Computed values

With GGA-PBEsol, we obtain for α-Sn2P2O7 (space group P21/c) a volume of 15.1 Å³/atom. Experiment gives Sn2P2O7 (P-1) a volume of 15.19 Å³/atom (293 K, diffraction).

With GGA-PBEsol, we obtain for zuktamrurite (FeP2) a lowest optical phonon at the zone centre (negative if imaginary) of 208.3 cm⁻¹.

With SevenNet-l3i5 (machine-learned potential), we obtain for Na3AsS4 (space group P-421c) a lowest optical phonon at the zone centre (negative if imaginary) of 15.51 cm⁻¹.

Calculations on Co4Ni4Si3Ge (space group Pm) (+2% uniaxial strain along [010], other dimensions held) with GGA-PBE yield a density of states within about 0.4 eV of the Fermi level of 0.794 states/eV per atom, an energy relative to the unstrained cell of 4.633 meV/atom and a uniaxial stress, positive in tension of 6.503 GPa.

Calculations on ordered ZnSe0.5S0.5 (space group P-4m2) (+2% biaxial strain in the (001) plane, other dimensions held) with GGA-PBE yield an energy relative to the unstrained cell of 7.689 meV/atom and a mean in-plane stress, positive in tension of 2.681 GPa.

With GGA-PBEsol, we obtain for PbTiO2Te (space group Pmm2) (remark: doubtful) a density of states within about 0.2 eV of the Fermi level of 0.113 states/eV per atom.

With PBE0, we obtain for Al2ScInN4 (space group I-4m2) a computed band gap of 3.90 eV.

With PET-OMat-S (machine-learned potential), we obtain for MnFe3Pd2Pt2 (space group P4mm) an elastic constant C44 of 92.88 GPa, a Poisson's ratio (Hill average) of 0.302, a longitudinal speed of sound in a polycrystal of 4.548 km/s, a transverse speed of sound in a polycrystal of 2.423 km/s and an elastic Debye temperature of 333.1 K.

With GGA-PBEsol, we obtain for MnTi2O4 (space group Fd-3m) (+3% uniaxial strain along [001], other dimensions held) a mean distance to the nearest neighbour of 2.017 Å, a shortest distance from Mn to its first shell of neighbours of 2.004 Å and a longest distance from Mn to its first shell of neighbours of 2.004 Å.

Calculations on Fe2Ni (space group C2/m) (+1% biaxial strain in the (001) plane, other dimensions held) with GGA-PBEsol yield a mean distance to the nearest neighbour of 2.472 Å, a shortest distance from Fe to its first shell of neighbours of 2.472 Å and a longest distance from Fe to its first shell of neighbours of 2.578 Å.

With rSCAN, we obtain for SnSiC2 (space group P-4m2) (+3% biaxial strain in the (110) plane) (remark: without LO-TO splitting) a highest zone-center phonon of 694 cm-1.

Calculations on a 2D form of Sb2SeTe2 (+4.8% biaxial strain in its plane) with GGA-PBE yield an electron affinity of 5.08 eV.

With GGA-PBE, we obtain for ScFe3Mn3Sn6 (space group P6mm) a computed band gap of 0.00 eV.

Calculations on ZrSiTe (space group P4/nmm) (+1% biaxial strain in the (100) plane, other dimensions held) with HSE06 hybrid DFT yield a computed band gap of 0.00 eV.

Calculations on KSrCoO3 (space group Cmce) with PBE+U yield a largest spin moment on one atom of 2.870 μB.

With r2SCAN meta-GGA, we obtain for anatase TiO2 (space group I41/amd) (at 6 GPa) an enthalpy relative to the fluorite structure of -203.8 meV/atom.

With MACE-MPA-0 (machine-learned potential), we obtain for Ta3Nb3Ru2C4 (space group P-3m1) (-1% uniaxial strain along [1-100]) a volume of 13.1 Å³/atom.

Calculations on Zr3N2 (space group R-3c) with r2SCAN+rVV10 yield a density of states within about 0.2 eV of the Fermi level of 0.390 states/eV per atom.

Calculations on LiAgGeS3 (space group P21) (-1% biaxial strain in the (001) plane) with revPBE+D3(BJ) yield a computed smallest direct gap of 1.860 eV.

With GGA-PBEsol, we obtain for Mg2NF (space group R3m) (on the lattice of Co2NF) a computed band gap of 0.00 eV.

Calculations on AuCuSn2 (space group P-3m1) (+3% biaxial strain in the (0001) plane) with GGA-PBEsol yield a density of states within about 0.4 eV of the Fermi level of 0.356 states/eV per atom, an energy relative to the unstrained cell of 17.45 meV/atom and a mean in-plane stress, positive in tension of 4.503 GPa.

With GGA-PBE, we obtain for In4SbBi3 (space group Amm2) (+1.6% uniaxial strain along [010], other dimensions held) a computed band gap of 0.00 eV.

Calculations on WV3C4 (space group P-3m1) with PET-MAD-S 1.6 (machine-learned potential) yield a volume of 9.5 Å³/atom.

Calculations on HfSnO4 (space group Pmmm) (on the lattice of HfTiO4) with GGA-PBEsol yield a hole mass (harmonic mean over directions) of 1.566 m_e.

With GGA-PBE, we obtain for MgZnO2 (space group R3m) (+2.4% biaxial strain in the (0001) plane) a computed smallest direct gap of 1.491 eV. In the lab, MgZnO2 (alloy, P63mc) shows a band gap of 4.5 eV (film).

Calculations on CdCaO2 (space group P-4m2) with GGA-PBEsol (remark: doubtful) yield a lattice constant c of 4.744 Å.

With GGA-PBEsol, we obtain for Sn4SiGe3 (space group Cm) a lattice constant a of 15.94 Å, a lattice constant b of 4.277 Å, a lattice constant c of 7.424 Å, a density of 5.331 g/cm³, a mean distance to the nearest neighbour of 2.555 Å and a β of the conventional cell of 117.4 °.

With GGA-PBEsol, we obtain for TmNiAs (space group F-43m) a volume of 17.9 Å³/atom.

With r2SCAN meta-GGA, we obtain for YAlO3 (space group Imma) a computed smallest direct gap of 5.035 eV.

Calculations on Sn2GeSeTe2 (space group P-3m1) (+1.6% biaxial strain in the (0001) plane, other dimensions held) with BLYP yield a computed band gap of 0.43 eV.

With r2SCAN+SOC, we obtain for Ag2CuSn (space group Pmn21) a computed band gap of 0.00 eV.

With revTPSS, we obtain for SrNbO2Se (space group P4/mmm) (at 15 GPa) (remark: doubtful) a density of states within about 0.2 eV of the Fermi level of 0.257 states/eV per atom.